formula & symmetry & case & functional & remark & result & observed \\
\hline
tetragonal Pb$_{4}$NiK & I4/mcm, #140 & - & DFT-r2SCAN & - & V/N 31.0 Å3/atom & - \\
MgTa2O6 & P42/mnm & - & DFT-r2SCAN & - & V/N 11.4 Å3/atom & volume 11.38 Å³/atom (diffraction) \\
trigonal MoCo$_{2}$Te$_{6}$ & P-31m, #162 & - & DFT-r2SCAN & - & theoretical density 7.87 g/cm3; cohesive energy 3.31 eV atom⁻¹; DOS at E$_{F}$ 0.221 per eV per atom & - \\
tetragonal Be$_{18}$CuBSe$_{20}$ & I-42m, #121 & - & DFT-HSE06 & - & V/N 17.1 Å3/atom & - \\
monoclinic ZrThTe$_{6}$ & Pm, #6 & - & r²SCAN+D4 & - & magnetization M 0.00 μ_B/atom & - \\
Ni5Si3 & P63/mcm & - & DFT-r2SCAN & - & theoretical density 7.05 g/cm3; E$_{compound}$ − E$_{competing}$ phases 38 meV per atom; cohesive energy 5.14 eV atom⁻¹; DOS at E$_{F}$ 0.38 per eV per atom & - \\
Li2RhAs & F-43m & - & DFT-PBEsol & - & magnetization M 0.00 μ_B/atom & - \\
CaTi3N4 & P63/mmc & - & r²SCAN, for the best-conducting or the mean polarisation & above a zero of ε1 at 0.40 eV that is too damped to count & first plasmon energy E$_{p}$ (best-conducting or mean polarisation) 13.21 eV & - \\
trigonal Nb$_{4}$Sc$_{2}$C$_{3}$N$_{3}$ & P-3m1, #164 & - & DFT-r2SCAN & - & V/N 11.2 Å3/atom & - \\
hexagonal ZrHf & P-6m2, #187 & - & DFT-r2SCAN & - & magnetization M 0.00 μ_B/atom & - \\
monoclinic Mg$_{3}$K$_{2}$Te$_{4}$ & Pm, #6 & - & r²SCAN, of the electrons alone, at long wavelengths & - & Δn 0.135; refractive index (RI) 2.143 & - \\
rhombohedral Be$_{5}$PoTe$_{4}$ & R3m, #160 & temperature: 300 & r²SCAN+rVV10 & - & κ$_{L}$ along the highest-κ direction at 300 K (r2SCAN, BTE) 52.06 W/m-K; mean κ$_{lat}$ at 300 K with no phonon–isotope scattering (r2SCAN phonon BTE) 64.66 W/m-K; Γ$_{4ph}$/Γ$_{total}$ of heat-carrying phonons at 300 K (r2SCAN, BTE) 9.4 %; phonon mean free path at 50% cumulative lattice thermal conductivity at 300 K (BTE, r2SCAN) 135.0 nm; κ$_{L}$ along a at 300 K (BTE, r2SCAN) 52.06 W/m-K; lattice thermal conductivity along the b axis at 300 K (BTE, r2SCAN) 52.06 W/m-K & - \\
orthorhombic ruthenium ditelluride & - & temperature: 300 & DFT-r2SCAN & - & κ$_{L}$ along the highest-κ direction at 300 K (r2SCAN, BTE) 26.45 W/m-K; mean κ$_{lat}$ at 300 K with no phonon–isotope scattering (r2SCAN phonon BTE) 26.89 W/m-K; Γ$_{4ph}$/Γ$_{total}$ of heat-carrying phonons at 300 K (r2SCAN, BTE) 4.2 %; phonon mean free path at 50% cumulative lattice thermal conductivity at 300 K (BTE, r2SCAN) 73.0 nm; κ$_{L}$ along a at 300 K (BTE, r2SCAN) 22.56 W/m-K; lattice thermal conductivity along the b axis at 300 K (BTE, r2SCAN) 21.11 W/m-K & - \\
Zr3N4 & Fd-3m & - & TASK & - & calculated bandgap 1.42 eV & Zr3N4 (cubic (c-Zr3N4), I-43d): band gap 1.6 eV \\
monoclinic Cs$_{4}$Te$_{2}$Se$_{3}$S & Pm, #6 & - & r²SCAN+rVV10 & - & theoretical density 4.69 g/cm3; E$_{compound}$ − E$_{competing}$ phases 11 meV per atom; cohesive energy 2.96 eV atom⁻¹ & - \\
trigonal ScAsS & P3m1, #156 & spin-orbit: if heavy & DFT-r2SCAN & - & logarithmic average phonon frequency ω$_{log}$ in r2SCAN, including any spin-orbit correction 23.8 meV; clean-limit λ$_{L}$ (r2SCAN, SOC-corrected where applicable) 106 nm; clean-limit coherence length (r2SCAN, with any SOC correction) 364 nm; relative spread of the superconducting gap over the Fermi surface (r2SCAN, with any SOC correction) 68 %; λ$_{ep}$⟨(ħω)²⟩ in r²SCAN, including any correction for spin–orbit coupling 319 meV² & - \\
monoclinic CuCs$_{3}$SiSe$_{4}$ & Cm, #8 & - & DFT-r2SCAN & - & theoretical density 4.20 g/cm3; E$_{compound}$ − E$_{competing}$ phases 28 meV per atom; cohesive energy 3.36 eV atom⁻¹ & - \\
rhombohedral Pd$_{3}$Ni$_{5}$O$_{12}$ & R3, #146 & gap: HSE06, wavelength: 328, period: 90, width: 27, height: 135 & Meep, on r²SCAN+U with the gap of HSE06 & - & polarization extinction ratio (PER) of the wire grid at 328 nm 31.5 dB; WGP transmittance at 328 nm 64 % & - \\
triclinic Y$_{4}$Si$_{3}$H$_{4}$Br$_{4}$F$_{10}$ & P-1, #2 & - & DFT-r2SCAN & - & heat of formation -2.64 eV atom⁻¹ & - \\
orthorhombic LiNiPO$_{4}$ (lithium nickel phosphate) & Cmcm, #63 & - & r²SCAN+U & - & maximum on-site magnetic moment 1.73 μ_B; saturation magnetization 0.00 T; ferromagnetic stabilization energy relative to the lowest competing magnetic order -7 meV per magnetic atom & LiNiPO4 (Pnma): ordered moment 2.2 μB (for Ni, give or take 0.2, at 5 K, by neutron diffraction, on a single crystal) \\
triclinic AlHg$_{4}$Tl$_{2}$Br$_{3}$Cl$_{6}$ & P1, #1 & - & HSEsol & - & V/N 31.9 Å3/atom & - \\
NiSnO3 & R-3 & - & r²SCAN+U & - & maximum on-site magnetic moment 1.71 μ_B; saturation magnetization 0.00 T; ferromagnetic stabilization energy relative to the lowest competing magnetic order -2 meV per magnetic atom & - \\
La3ThSi8 & P-4m2 & - & Eliashberg theory (on r²SCAN's linear response, with PBEsol's spin-orbit correction) & - & Sommerfeld constant from r2SCAN with any spin-orbit coupling correction included 22.67 mJ/(mol K²); r2SCAN superconducting critical temperature from the anisotropic Eliashberg equations with any spin–orbit coupling (SOC) correction applied 3.2 K; electron-phonon coupling strength 0.61; superconducting T$_{c}$ within the isotropic approximation to Eliashberg theory 3.1 K; relative spread of the superconducting gap over the Fermi surface (r2SCAN, with any SOC correction) 23 %; clean-limit λ$_{L}$ (r2SCAN, SOC-corrected where applicable) 52 nm & - \\
cubic SnZnRu$_{4}$Ta$_{2}$ & Fd-3m, #227 & (331) face & DFT-r2SCAN & - & surface energy γ 2.71 J/m2 & - \\
triclinic Ti$_{3}$Cu$_{6}$Li$_{2}$GeO$_{12}$ & P-1, #2 & - & r²SCAN+U & - & G-modulus 50 GPa; Young's modulus E 134 GPa & - \\
rhombohedral Re$_{3}$W$_{3}$TlSe$_{8}$ & R3, #146 & temperature: 900, bands: hse06, carriers: electrons, doping: 19 & perturbation theory (r²SCAN) & - & electronic contribution to the dielectric constant as entered in AMSET 12.5 & - \\
trigonal Cd$_{2}$Mg$_{8}$SeS$_{9}$ & P3m1, #156 & - & DFT-r2SCAN & - & V/N 23.5 Å3/atom & - \\
perovskite-type rubidium niobate & Amm2, #38 & - & DFT-r2SCAN & - & theoretical density 5.45 g/cm3; cohesive energy 5.82 eV atom⁻¹ & - \\
orthorhombic bismuth metasilicate & Cmc2$_{1}$, #36 & - & r²SCAN+rVV10 & - & calculated smallest direct gap 3.27 eV & - \\
tetragonal Ag$_{2}$SrBaO$_{4}$ & P4/mmm, #123 & (102) face & DFT-r2SCAN & - & WF 4.32 eV & - \\
Ba2SnSbO6 & I4/mmm & - & r²SCAN+rVV10 & - & V/N 14.6 Å3/atom & - \\
orthorhombic MgCo$_{2}$O$_{4}$ (magnesium cobaltite) & Pnma, #62 & - & DFT-r2SCAN & - & κ$_{L}$ along a at 300 K (BTE, r2SCAN) 6.70 W/m-K; lattice thermal conductivity along the b axis at 300 K (BTE, r2SCAN) 26.05 W/m-K; lattice thermal conductivity along [001] at 300 K obtained by solving the BTE with r2SCAN force constants 9.54 W/m-K; phonon mean free path at 50% cumulative lattice thermal conductivity at 300 K (BTE, r2SCAN) 23.5 nm; mean κ$_{lat}$ at 300 K with no phonon–isotope scattering (r2SCAN phonon BTE) 14.28 W/m-K; Γ$_{4ph}$/Γ$_{total}$ of heat-carrying phonons at 300 K (r2SCAN, BTE) 9.1 % & - \\